DFT results

crystal; space group; theory; atomic volume [A^3/atom]; experiment
BeSe4Zn3; P-43m, no. 215; HSE06+D3; 21; -
DyMg; Pm-3m, no. 221; r2SCAN meta-GGA; 27; volume 27.13 Å³/atom (diffraction)